Simulation summary

Task: estimate the r2SCAN result for ordered NiGe0.25Si0.75 (Cmc21) (using the Pt4GeSi3 cell parameters).
Answer: calculated electronic band gap 0.00 eV

Task: estimate the PBEsol result for BiGa2AlN4 (Pm).
Answer: atomic volume 13.2 A^3/atom

Q: What does r2SCAN give for a two-dimensional structure of ordered Hf0.5Zr0.5S2?
A: The a is 3.665 Å, the b-axis lattice constant is 12.69 Å, the average nearest-neighbor distance ⟨d_NN⟩ is 2.548 Å, the thickness between the outermost atoms is 2.889 Å, the shortest center-to-vertex distance in the Zr coordination polyhedron is 2.565 Å and the first-shell Zr bond distance (max.) is 2.572 Å.

Task: estimate the optB86b-vdW result for In4Ga2P3As3 (Cm) (-1.5% (001) biaxial strain, out-of-plane dimension fixed).
Answer: electron effective mass 0.04 m₀

Task: estimate the HSE06 result for a two-dimensional structure of GeSb2SeTe3 (uniaxial ε = -0.5% along the shortest lattice translation).
Answer: calculated E_g (direct) 0.739 eV

Task: estimate the PBE result for orthorhombic PtSi (Pnma) (uniaxial [100] strain of +2%).
Answer: a 5.773 Å, b-axis lattice constant 3.593 Å, c lattice constant 5.974 Å, density 11.96 g/cm^3, average nearest-neighbor distance ⟨d_NN⟩ 2.447 Å and shortest center-to-vertex distance in the Si coordination polyhedron 2.447 Å
Measurements on PtSi (Pnma) find a = 5.595, b = 3.603, c = 5.932 Å (diffraction, on the paper's own axes). Measurements on unstrained PtSi (MnP type, Pnma) find a density of 12.4 g/cm³.

Task: estimate the HSE06 result for a sheet of BiSb3Se2Te4 (+0.8% uniaxial strain in its plane, at right angles to a shortest lattice vector).
Answer: VBM depth below vacuum 5.26 eV

Q: What does PBE+D3(BJ) give for InCuH2O2 (P-4m2) (under 8 GPa pressure)?
A: The D(E) averaged from about 0.2 eV below to about 0.2 eV above E_F is 0.086 states/eV per atom.

Q: What does LDA give for BiP (R3m) (remark: doubtful: the gap is so narrow that the bands may be crossed or inverted)?
A: The calculated E_g (direct) is 0.206 eV.

Task: estimate the TPSS result for CdAuSb (P4/nmm).
Answer: total density of states (TDOS) at E_F 0.268 states/eV per atom

Task: estimate the HSE06 result for YGa2N3 (Cmcm).
Answer: calculated electronic band gap 1.73 eV

Task: estimate the EAM (force field) result for face-centered cubic Mg.
Answer: atomic volume 23.1 A^3/atom
As measured, Mg (P63/mmc) has a volume of 23.79 Å³/atom (diffraction).

Q: What does PBEsol give for ordered Ba0.5Sr0.5HfO3 (P4/mmm) (-3% equibiaxial strain in (001))?
A: The atomic volume is 13.4 A^3/atom.

Task: estimate the PBEsol result for MgPb (Pmma) (uniaxial [010] strain of +2%).
Answer: D(E) averaged from about 0.2 eV below to about 0.2 eV above E_F 0.421 states/eV per atom and avg. Fermi velocity v_F 11.61 10⁵ m/s

Task: estimate the PET-OMAD-S (machine-learned potential) result for ordered W0.5Mo0.5O3 (Fm-3m) (-2.4% equibiaxial strain in (001)).
Answer: atomic volume 13.1 A^3/atom

Task: estimate the PBEsol result for Mg4Zn3O7 (C2/m) (C2/m ordering, 52% unlike pairs).
Answer: enthalpy of formation -2.21 eV per atom